Simulation summary

Task: estimate the HSE06 hybrid DFT result for Sn3TiS7Se (space group Cm, #8).
Answer: theoretical bandgap 1.21 eV

Q: What does revTPSS give for a (010)-oriented AlIn2N3 surface (space group Imm2, #44) (5.1-Å-thick slab)?
A: The theoretical bandgap is 0.31 eV.

Task: estimate the DFT (PBEsol) result for the (11-20) surface of Ca2NI (space group R-3m) (5.6 Å film).
Answer: theoretical bandgap 0.66 eV

Task: estimate the HSE06@PBE result for α-gallium oxide.
Answer: theoretical bandgap 4.41 eV
In experiments on it, the band gap is 5.1 eV (α, corundum).

Q: What does HSEsol give for a (11-20)-oriented ordered Cd0.25Zn0.75O surface (space group P3m1, #156) (6.6-Å-thick slab)?
A: The theoretical bandgap is 2.57 eV.
Measurements on Cd0.25Zn0.75O (alloy, P63mc) find a band gap of 2.46 eV (film, near-band-edge luminescence).

Q: What does HSE06 hybrid DFT give for ordered In0.5Al0.5P0.5As0.5 (space group P3m1, #156)?
A: The theoretical bandgap is 1.42 eV.

Q: What does DFT (PBEsol) give for HfTa2Si6 (space group C222, #21)?
A: The theoretical bandgap is 0.00 eV.

Q: What does HSE06@PBE give for a (0001)-oriented beta-germanium nitride surface (space group P6_3/m, #176) (6.2-Å-thick slab)?
A: The theoretical bandgap is 2.19 eV.